Computed values

| Compound | Space group | Case | lab value | Method | Remark | Result |
|---|---|---|---|---|---|---|
| intermetallic Y4Ru3Rh | P4/mmm | neutral vacancy on the Rh sublattice (V_Rh), supercell size: 32 atoms | - | DFT-LDA | - | electronic DOS in a window of about ±0.4 eV centered on the Fermi energy 0.791 states/eV per atom |
| YB6 | Pm-3m | Ga substituting for B, 1 in 24 | - | HSE | - | substitutional energy 3.55 eV |
| β-GaS | P63/mmc | Pb substituting for Ga, 6.25% Pb | undoped GaS (beta polytype, hexagonal, P63/mmc): band gap 2.53 eV (300 K, photomodulated reflectance) | HSE06+D3(BJ) | doubtful: the cell isn't fully relaxed | computed width of the largest electronic gap close to EF 1.132 eV; computed electronic gap between occupied and empty levels 0.000 eV |
| intermetallic Mg4Au2Ag3 | P-3m1 | Pd substituting for Ag (Pd_Ag) (14-fold site), 1 of 12 replaced | - | HSE | - | electronic DOS in a window of about ±0.4 eV centered on the Fermi energy 0.250 states/eV per atom |
| lithium gold hydride (LiAuH2) | R-3m | (11-20) face, 11.0 Å thick film | - | r²SCAN | doubtful: the k-points may have missed a band edge, or a crossing of bands | electron affinity 3.66 eV |
| ruthenium palladium nickel germanide (RuPd2NiGe2) | P4_2/nmc | - | - | r²SCAN | - | electronic DOS in a window of about ±0.4 eV centered on the Fermi energy 0.730 states/eV per atom |
| SnSi5C4Ge2 | Pmm2 | B substituting for C (B_C) (site 1 of 4), 1 of 16 replaced | - | HSE | - | electronic DOS in a window of about ±0.4 eV centered on the Fermi energy 0.078 states/eV per atom |
| intermetallic Ta4CdRh11 | P4/mmm | dopant pair: middle | - | r²SCAN+SOC | - | electronic DOS in a window of about ±0.4 eV centered on the Fermi energy 0.570 states/eV per atom |
| calcium lead bromide (Ca2PbBr6) | C2/m | 2D slab, thickness of 2 layers | - | rVV10 | - | electron affinity 3.69 eV |
| IrRu3Pt2Ni2Si8 | Cm | - | - | N12 | - | mean atomic volume 13.0 Å3/atom |
| cobalt tungsten phosphide (CoWP2) | P6_3/mmc | (11-20) face, 8.2 Å thick film | - | GGA-PBEsol | - | γ_surf 2.60 J/m² |
| SrSc2S3O | Cmc2_1 | - | - | MACE-MPA-0 (machine-learned potential) | - | compression modulus 64 GPa |
| intermetallic MnPtCu2 | I4/mmm | (100) face, 5.5 Å thick film | - | HSE | doubtful: it includes the strain energy of another functional's geometry | γ_surf 1.62 J/m² |
| HfNbCSn | P-3m1 | (11-20) face, 8.2 Å thick film | - | GGA-PBEsol | - | γ_surf 2.29 J/m² |
| titanium iridium germanide (Ti2IrGe2) | P4/mnc | (101) face, 9.6 Å thick film | - | TASK | - | electronic DOS in a window of about ±0.2 eV centered on the Fermi energy 0.525 states/eV per atom |
| Sr2B2S5 | P1 | P substituting for S (site 5 of 5), 1 in 20 | - | HSE | - | substitutional energy 2.77 eV |
| FeRh5Ga4 | P4/mmm | (110) surface, 8.4 Å film | - | AM05 | - | electronic DOS in a window of about ±0.2 eV centered on the Fermi energy 0.521 states/eV per atom; degree of spin polarisation around EF -8.08 %; highest spin moment of any atom 3.285 Bohr magnetons |
| intermetallic Ti2Mo | I4/mmm | (001) face, 4.7 Å thick film | - | r²SCAN | - | γ_surf 1.53 J/m² |
| titanium aluminum hafnium carbide (Ti2Al2Hf2C5) | R-3m | - | - | HSE | doubtful: the average over energy may be far from the value at the Fermi level itself, and can even change the other way | electronic DOS in a window of about ±0.4 eV centered on the Fermi energy 0.203 states/eV per atom |
| Y2Pt4InGa3 | P-4m2 | neutral Ga vacancy (5-fold site), 30-atom cell | - | r²SCAN | - | electronic DOS in a window of about ±0.4 eV centered on the Fermi energy 0.456 states/eV per atom |
| GaAl5As4Sb2 | P2 | Sn substituting for Al (Sn_Al) (site 1 of 3), 1 of 10 replaced | - | r²SCAN+SOC | - | computed width of the largest electronic gap close to EF 0.495 eV; computed electronic gap between occupied and empty levels 0.000 eV |
| CaIrInGa2Al | Pmma | - | - | optB88-vdW | - | electronic DOS in a window of about ±0.4 eV centered on the Fermi energy 0.276 states/eV per atom |
| OsO2Cl2 | - | neutral antisite Os on the Cl sublattice (Os_Cl) in a sheet, supercell size: 20 atoms | - | r²SCAN | - | thickness t measured between outermost atomic centres 5.747 Å; avg. 1NN radial relaxation around the defect (+ outward, − inward) -0.198 Å; maximum change in position of a host atom 3.524 Å |
| Ge5Si3 | P-4m2 | - | - | HSE | - | computed width of the largest electronic gap close to EF 0.989 eV; computed electronic gap between occupied and empty levels 0.989 eV |
| indium gallium selenide (InGaSe2) | P-6m2 | Pb substituting for Ga (Pb_Ga) (next to 1 In and 3 Se), 1 of 12 replaced | - | HISS | doubtful | computed width of the largest electronic gap close to EF 0.289 eV; net magnetic moment of the simulation cell (spin only) 1 Bohr magnetons |
| ferrous pyrophosphate (Fe2P2O7) | C2/m | Sb substituting for P (Sb_P), 1 of 6 replaced | - | vdW-DF-cx | - | net magnetic moment of the simulation cell (spin only) 24 Bohr magnetons; highest spin moment of any atom 3.651 Bohr magnetons |
| intermetallic Co2Ni | I4/mmm | (110) face, 6.9 Å thick film | - | r²SCAN | - | vacuum work function 4.53 eV |
| La3Rh2In3 | C2/m | (010) surface, 9.6 Å film | - | HSE | - | vacuum work function 3.41 eV |
| BeCd4SSe4 | R3m | (11-20) surface, 8.2 Å film | - | N12-SX | - | computed smallest direct gap 2.532 eV |
| copper iodide (CuI3) | P-1 | neutral antisite I on the Cu sublattice (I_Cu), 32-atom host supercell, Cu-rich regime | - | DFT-LDA | doubtful: it includes the strain energy of another functional's geometry | ΔEf 0.22 eV |
| Co5Al2Ga4 | Imm2 | - | - | MACE-MPA-0 (machine-learned potential) | - | mean atomic volume 12.6 Å3/atom |
| Sn3Ge8Si3 | P1 | Pb substituting for Si (next to 4 Ge), 1 in 6 | - | DFT-LDA | - | electronic DOS in a window of about ±0.4 eV centered on the Fermi energy 0.069 states/eV per atom |